First-principles data

PBEsol predicts that Cs2SbOCl5 in I4mm has a lowest optical-branch frequency at the BZ center (negative for an imaginary mode) of -26.59 1/cm, a mean electronic dielectric constant ε∞ of 3.065 and a long-wavelength refractive index n∞ averaged over polarisation directions of 1.751. r2SCAN gives Ga3AlN4 in P-43m (+0.8% strain applied along the [001] axis) a D_calc of 5.414 g/cm³, a mean NN distance of 1.916 Å, a shortest bond length from N to its first coordination sphere of 1.893 Å, a longest N–X distance (X = first-shell neighbor) of 1.953 Å and an avg. transverse strain εT of -0.280 %. optB88-vdW predicts that Lu2IClBr4 in P1 (remark: doubtful: it includes the strain energy of another functional's geometry) has an E_f of -2.2 eV per atom. r2SCAN gives Hg4CdSe2Te3 in Imm2 a D_calc of 7.339 g/cm³, a mean NN distance of 2.761 Å, an a of 4.554 Å, a cell length b of 4.556 Å, a c-axis length of 31.75 Å and a mean distance between the cadmium site and the 4 closest atoms of 2.755 Å. PBEsol gives MgBe3S2Te2 in R3m a mean atomic volume of 20 Å3/atom. LDA predicts that Pb5S4Se in R-3m has an E_f of -0.6 eV per atom. PBEsol+D3 predicts that fluorine (F) in Fmmm (pressure: 1 GPa) (remark: without LO-TO splitting) has a highest-frequency Γ mode without LO–TO splitting of 1000 1/cm. PBEsol predicts that V7Cr in I4/mmm (biaxially strained by +3% in the (001) plane) has a lowest optical-branch frequency at the BZ center (negative for an imaginary mode) of 148.3 1/cm. BEEF-vdW gives alpha-lithium oxide (+1.5% strain applied along the [001] axis) a lowest optical-branch frequency at the BZ center (negative for an imaginary mode) of 440.2 1/cm. PBEsol gives Sn2Ge3S2Se3 in R3m (pressure: 0.5 GPa) (remark: without LO-TO splitting) a highest-frequency Γ mode without LO–TO splitting of 241 1/cm. DD-RSH-CAM predicts that 3R-molybdenum disulfide (pressure: 1 GPa) has a calculated minimum vertical band gap of 2.199 eV. PBEsol predicts that BaSr2Zr3O9 in P4/mmm (remark: doubtful) has a directionally averaged hole effective mass (harmonic mean) of 1.301 m_e. HISS predicts that Pd2PtSn in P4/mmm has an elastic-constant Debye temperature TD of 300.9 K. PBEsol gives NbRh4Al5 in P4/mmm (remark: without LO-TO splitting) a highest-frequency Γ mode without LO–TO splitting of 405 1/cm. Experimentally, LaFeO3 (Pnma) has a formation enthalpy of -1374 kJ/mol (298 K). TM gives cubic perovskite lanthanum ferrite (remark: doubtful) an E_f of -2.5 eV per atom. In experiments on BaS (NaCl type, Fm-3m), the band gap is 3.81 eV (single crystal, 2 K, indirect, X conduction band to Gamma valence band). MS-PBEl predicts that BaS in P63/mmc has a calculated bandgap energy of 2.4 eV. PBEsol predicts that Pb3ZnSTe3 in Amm2 has a Hill shear modulus of 17.06 GPa, an E_Hill of 44.21 GPa, a ν_VRH of 0.296, an aggregate compressional wave velocity VP of 2.820 km s⁻¹ and a polycrystalline shear wave velocity of 1.518 km s⁻¹. PBEsol gives Hf3Pd3CuAu2In3 in Imm2 a calculated bandgap energy of 0.0 eV. PBEsol gives Ni2AuIn2 in P3m1 a N(E) within ~0.2 eV of EF of 0.519 states/eV per atom, a Hill shear modulus of 43.60 GPa, an E_Hill of 117.5 GPa, a stiffness matrix element C11 of 186.0 GPa, a stiffness matrix element C12 of 113.1 GPa and a stiffness matrix element C13 of 73.95 GPa. SOGGA gives MgWRh2 in Cmmm a N(E) within ~0.4 eV of EF of 0.587 states/eV per atom. PBEsol predicts that Sc2LaNi in P4mm has a stiffness matrix element C13 of 49.93 GPa, a stiffness matrix element C33 of 70.81 GPa, a stiffness matrix element C44 of 17.25 GPa, a Drude ħω_p (rms average over x, y and z) of 2.950 eV, a free-carrier plasma energy in the ab plane of 3.255 eV and a Drude plasma energy ħω_p along the c axis of 2.218 eV. r2SCAN gives ScNb2B4 in Immm a calculated bandgap energy of 0.0 eV. r2SCAN predicts that Pt4AlGa3Ge4 in P-43m (remark: without LO-TO splitting) has a highest-frequency Γ mode without LO–TO splitting of 274 1/cm. TPSS gives SrZn2Y in Fm-3m a mean atomic volume of 25 Å3/atom. HISS predicts that TaRh2Ga in P4/mmm (with the lattice vectors of VRh2Ga) has a N(E) within ~0.2 eV of EF of 0.317 states/eV per atom and a mean Fermi speed of 8.636 10⁵ m/s. r2SCAN gives Li4HF3 in Pm-3m (shear strain of +0.75% between the [110] and [001] directions) a mean NN distance of 1.999 Å, a shortest bond length from Li to its first coordination sphere of 1.999 Å and a longest Li–X distance (X = first-shell neighbor) of 1.999 Å. PET-MAD-S 1.6 (machine-learned potential) predicts that Ir5LiAl4 in P4/mmm has a Hill shear modulus of 119.6 GPa, an E_Hill of 298.5 GPa, a stiffness matrix element C11 of 350.8 GPa, a stiffness matrix element C12 of 121.4 GPa, a stiffness matrix element C13 of 115.8 GPa and a stiffness matrix element C33 of 368.2 GPa. LAK predicts that ZrHgTe2 in R-3m has a calculated bandgap energy of 0.0 eV. HSE06 predicts that CN in Pnnm (-1% strain applied along the [010] axis) has a mean atomic volume of 6 Å3/atom. r2SCAN predicts that CdZn5STe4Se in Cm has an average electron effective mass of 0.14 m_e. TASK predicts that Al3As2Sb in I-4m2 has a directionally averaged hole effective mass (harmonic mean) of 0.278 m_e. v2-sregTM gives BaB2PbO6 in R-3 (biaxially strained by +3% in the (10-10) plane) a calculated bandgap energy of 2.0 eV.